AlTi4N5 [I4/mmm] by r²SCAN => G-modulus 194 GPa, Young modulus 475 GPa
cubic GdW2O6N [Pa-3] by r²SCAN => calculated band gap 3.8 eV
cubic CaYTe2 [Fd-3m] by r²SCAN => net magnetic moment μ 0.0 μB per atom
monoclinic Pt3SnO8 [Pm] by r²SCAN => G-modulus 46 GPa, Young modulus 117 GPa
GaGeSe [R-3m] by an optimally tuned hybrid (PBE-based, with a spin-orbit correction) => calculated direct–fundamental bandgap difference (optimally tuned hybrid functional) 0.00 eV
BeB2O4 [Pc] by r²SCAN => incompressibility 210 GPa
Tl4PbO3 [Cm] by HSE => calculated lowest direct bandgap 0.73 eV
rhombohedral CdGe6Te7 [R3], temperature: 600, bands: hse06, carriers: holes, doping: 19 by r2SCAN's bands fitted to HSE06's (with spin-orbit coupling) => HSE06 band gap of the underlying bands, including spin–orbit coupling 0.43 eV
monoclinic Cu2HgO2 [C2/m] by r2SCAN+U => G-modulus 11 GPa, Young modulus 30 GPa
Ag2CuTaTe4 [P-42m] by r²SCAN => mass density 6.51 g cm⁻³, E_hull (compound itself excluded from the hull) -6 meV per atom, cohesive energy E_c 3.63 eV atom⁻¹
CO2 [Pa-3], (302) surface by r2SCAN+rVV10 => γ_surf 0.1 J m-2
cubic Ba8O7 [Fm-3m] by DFT-LDA => G-modulus 35 GPa, Young modulus 90 GPa
tetragonal TiSn2O4 [P42/mbc] by r²SCAN => mass density 5.38 g cm⁻³, E_hull (compound itself excluded from the hull) 23 meV per atom, cohesive energy E_c 5.43 eV atom⁻¹
cubic CoIrSb6 [Pn-3] by r²SCAN => net magnetic moment μ 0.0 μB per atom
α-KLuW2O8 by r2SCAN, of the electrons alone, at long wavelengths => optical anisotropy Δn 0.085, refractive index 2.035; vs measured: refractive index = 2.03 (monoclinic I2/c, at 1000 nm, middle principal value)
antiperovskite Li3HTe, temperature: 900, bands: hse06, carriers: holes, doping: 19 by derived from AMSET without the carriers' screening of phonons (r2SCAN's bands fitted to HSE06's, with spin-orbit coupling), and from the phonons' Boltzmann equation (r2SCAN) => peak p-type ZT at 900 K with the lattice thermal conductivity scaled from 300 K 0.93
hexagonal HfN [P63/mmc] by r2SCAN, from the optical spectrum => ħω_p (Drude) 5.21 eV; vs measured: HfN (Fm-3m): plasma energy = 8.01 eV (film, 295 K, Drude-Lorentz fit to published optical spectra)
rhombohedral Sm6CrO12 (21-31) [R-3], spin polarization neglected by r²SCAN => γ_surf 0.5 J m-2
Ca2Y3Bi4Hf3O8 [Amm2] by GGA-PBEsol => net magnetic moment μ 0.0 μB per atom
hexagonal LaCuO2 [P63/mmc], temperature: 300 by Boltzmann equation in PET-MAD, on a structure that the potential relaxed and DFT didn't => relative weight of the Wigner coherence term in κ_lat at 300 K (BTE with an ML interatomic potential) 0.79 %, proportion of heat-carrying phonon scattering due to 4-phonon interactions at 300 K (Peierls-Boltzmann equation, machine-learning force field) 12.1 %, phonon mean free path at 50% cumulative lattice thermal conductivity at 300 K (BTE, machine-learning potential) 116.1 nm, MLIP lattice thermal conductivity in the a direction at 300 K from the phonon BTE 12.25 W m-1 K-1, κ_L along b at 300 K (BTE, MLIP) 12.25 W m-1 K-1, lattice contribution to the c-axis thermal conductivity at 300 K from Boltzmann transport theory with a machine learning potential (MLP) 16.30 W m-1 K-1
trigonal Ag2GaAlO4 [P-3m1] by a thermal average over PBEsol's bands (fitted to HSE06's) => hole conductivity effective mass (HSE06 bands) 2.065 mₑ
trigonal Mg3Sb2 [P-3m1] by derived from AMSET without the carriers' screening of phonons (r2SCAN's bands fitted to HSE06's, with spin-orbit coupling), and from the phonons' Boltzmann equation (r2SCAN+rVV10) => peak p-type ZT at 600 K with the lattice thermal conductivity scaled from 300 K 0.34
RhBO3 [R-3c], temperature: 300 by Boltzmann equation in r2SCAN => κ_l,avg (300 K, phonon BTE, r2SCAN) 63.16 W m-1 K-1, smallest principal value of the lattice thermal conductivity tensor at 300 K calculated with the r²SCAN functional 58.2 W m-1 K-1, highest-to-lowest directional ratio of lattice thermal conductivity κ_l at 300 K obtained by solving the BTE with r2SCAN force constants 1.13, mean relative phonon linewidth at 300 K (BTE, r2SCAN) 0.56 %, off-diagonal share of the lattice thermal conductivity at 300 K from r2SCAN Boltzmann transport 0.53 %
hexagonal CaO [P63/mmc], wavelength: 193, thickness: 2000, diameter: 50, bias: 3, gap: HSE06, bands: semilocal by AMSET (on r2SCAN's bands) => μ_n (photodiode) 102.7 cm²/Vs, μ_p in the photodiode 26.5 cm²/Vs
MgAl2Te4 [Amm2], temperature: 300 by Boltzmann equation in r2SCAN+rVV10 => κ_l,avg (300 K, phonon BTE, r2SCAN) 5.89 W m-1 K-1, smallest principal value of the lattice thermal conductivity tensor at 300 K from r²SCAN with van der Waals interactions 2.60 W m-1 K-1, lattice thermal conductivity anisotropy κ_max/κ_min at 300 K (dispersion-corrected r2SCAN) 3.6, r2SCAN+vdW average phonon linewidth-to-frequency ratio at 300 K 0.9 %, off-diagonal share of the lattice thermal conductivity at 300 K from r2SCAN Boltzmann transport 1.00 %
hexagonal TiBeSi [P63/mmc] by r2SCAN, harmonic => min. optical phonon freq. at Γ (DFT-r2SCAN, neg. if imag.) 246 cm^-1, highest zone-centre mode frequency from r²SCAN, neglecting LO–TO splitting 707 cm^-1, r2SCAN minimum phonon frequency ω_min over cell-doubling modes (< 0 if imaginary) 107 cm^-1, phonon ω_min (r2SCAN, negative if imaginary, else 0) 0 cm^-1, maximum phonon energy ħω_max (r²SCAN) 741 cm^-1, average phonon frequency (r2SCAN) 374 cm^-1
rhombohedral VO [R-3] by r²SCAN => G-modulus 101 GPa, Young modulus 249 GPa
cubic GaN [I432] by HSE => calculated lowest direct bandgap 2.56 eV; vs measured: GaN (2H, P63mc): band gap = 3.39 eV (300 K)
tetragonal ThZr5Ge2O16 (103) [P-42m] by r²SCAN => γ_surf 1.5 J m-2
tetragonal HgGa2SiAs4 [I-42m], temperature: 300, grain: 50 by Boltzmann equation in PET-MAD, on a structure that the potential relaxed and DFT didn't => relative weight of the Wigner coherence term in κ_lat at 300 K (BTE with an ML interatomic potential) 1.01 %, proportion of heat-carrying phonon scattering due to 4-phonon interactions at 300 K (Peierls-Boltzmann equation, machine-learning force field) 12.2 %, phonon mean free path at 50% cumulative lattice thermal conductivity at 300 K (BTE, machine-learning potential) 84.1 nm, MLIP lattice thermal conductivity in the a direction at 300 K from the phonon BTE 9.25 W m-1 K-1, κ_L along b at 300 K (BTE, MLIP) 9.25 W m-1 K-1, lattice contribution to the c-axis thermal conductivity at 300 K from Boltzmann transport theory with a machine learning potential (MLP) 7.71 W m-1 K-1
monoclinic Cd2In6Sn2AsP9 (001) [P2] by r2SCAN+rVV10 => γ_surf 0.9 J m-2
rhombohedral ordered In1.5Ga0.5O3 [R-3] by PBEsol, with the gap widened to HSE06's => optical dielectric constant ε_∞ with the gap opened to match HSE06 4.1, ε_static (E_g widened to the HSE06 value) 11.5